Simulation summary

Q: What does revPBE+D3 give for CsCl-type cesium bromide (Pm-3m)?
A: The cell volume per atom is 41.5 Å3/atom.

Task: estimate the vdW-DF-cx result for rock-salt europium(II) sulfide.
Answer: net magnetic moment μ 3.47 μB/atom
Measurements on EuS (Fm-3m) find a saturation moment per atom of 3.44 μB (rock-salt).

Q: What does DFT-PBE give for LiYF4 (I41/a)?
A: The compressional wave velocity vp is 5.61 km s⁻¹, the transverse sound velocity vt is 2.91 km s⁻¹ and the Debye temperature is 417 K.

Q: What does SCAN give for Pr2Te4O11 (C2/c)?
A: The cell volume per atom is 15.5 Å3/atom.
Measurements on it find a volume of 14.89 Å³/atom (diffraction).

Task: estimate the hybrid DFT (HSE06) result for rock-salt barium sulfide.
Answer: cell length a 6.409 Å
Experiment gives it a = 6.363 Å (cubic).

Task: estimate the vdW-DF3-opt2 result for MgCr2O4 (Cmcm).
Answer: cell volume per atom 9.3 Å3/atom
As measured, MgCr2O4 (Fd-3m) has a volume of 10.33 Å³/atom (diffraction).

Q: What does DFT-PBE give for HgCl (I4/mmm)?
A: The formation energy from the elements is -0.59 eV per atom.
When it is measured, the formation enthalpy is -265 kJ/mol for Hg2Cl2 (298 K).

Q: What does r²SCAN+rVV10 give for Ruddlesden-Popper strontium orthotitanate (I4/mmm)?
A: The cell volume per atom is 13.5 Å3/atom.
Measurements on it find a volume of 13.58 Å³/atom (diffraction).

Task: estimate the LAK result for CuAl₂O₄ (copper aluminate) (Fd-3m).
Answer: calculated band gap Eg 0.14 eV

Task: estimate the r²SCAN, corrected for spin-orbit coupling result for Ba3MgTa2O9 (P-3m1).
Answer: formation energy from the elements -3.31 eV per atom

Task: estimate the rev-vdW-DF2 result for γ-copper iodide (F-43m).
Answer: TO phonon frequency at Γ 130 1/cm
Measurements on CuI (F-43m) find a zone-centre TO phonon of 126 cm⁻¹ (zincblende, k = 0).

Q: What does CAM-B3LYP give for Tl2SnS3 (C2/m) (on the r2SCAN+rVV10 structure)?
A: The calculated minimum vertical gap between the valence and conduction bands is 3.97 eV.
Experimentally, it has a band gap of 1.44 eV (monoclinic).

Task: estimate the RPBE result for monoclinic ZrO2 (P21/c).
Answer: bulk modulus B0 171 GPa
Experimentally, it has a bulk modulus of 210 GPa (ZrO2 type, 7-coordinated).

Task: estimate the revTPSS result for zircon erbium orthovanadate (remark: 4f levels left out).
Answer: calculated band gap Eg 3.03 eV

Q: What does AM05 give for Cs2AgBiCl6 double perovskite (Fm-3m)?
A: The cell volume per atom is 31.5 Å3/atom.
When it is measured, the volume is 31.43 Å³/atom (293 K, diffraction).

Task: estimate the SCAN result for AlB2-type TaB2 (P6/mmm).
Answer: bulk modulus B0 320 GPa
When it is measured, the bulk modulus is 336.3 GPa (AlB2-type hexagonal, powder, equation of state from high-pressure X-ray diffraction).